| Compound | Space group | Case | Method | Atomic volume [Å3/atom] | expt. |
|---|---|---|---|---|---|
| pyrochlore yttrium dititanate | - | - | r²SCAN | 11.7 | volume = 11.70 Å³/atom (293 K, diffraction) |
| WSr2O4S | Pna2_1 | - | r²SCAN | 16.8 | - |
| CuInSe2 | P3m1 | - | r2SCAN+rVV10 | 22.0 | CuInSe2 (I-42d): volume = 24.24 Å³/atom (diffraction) |
| Pd2Bi2O2Te | I4mm | - | r2SCAN+rVV10 | 18.6 | - |
| molybdenum manganese boride (Mo2MnB4) | Immm | - | r²SCAN | 9.4 | - |
| barium zinc oxide (BaZn4O5) | P2_1 | - | r²SCAN | 13.6 | - |
| MoCu3 intermetallic | Pbcm | - | r²SCAN | 12.6 | - |
| cesium lithium strontium silicide (Cs3LiSr6Si16) | I-42d | - | r²SCAN | 29.5 | - |
| iron hafnium silicide (Fe2HfSi) | Fm-3m | - | r²SCAN | 12.5 | - |
| NbCrCo2 intermetallic | I4/mmm | - | r²SCAN | 13.2 | - |
| PtIrBr7 | P21/c | no spin | r2SCAN+rVV10 | 27.3 | - |
| magnesium mercury cadmium telluride (Mg2HgCdTe4) | R3m | - | r2SCAN+rVV10 | 34.0 | - |
| barium calcium palladium oxide (BaCaPd2O5) | P-1 | - | r²SCAN | 15.6 | - |
| ScHg2Sn intermetallic | P4/mmm | - | r2SCAN+rVV10 | 21.7 | - |
| Rh2SbTe6 | R-3 | - | r²SCAN | 27.0 | - |
| titanium indium nitride (Ti2In2N) | R-3m | - | r²SCAN | 16.5 | - |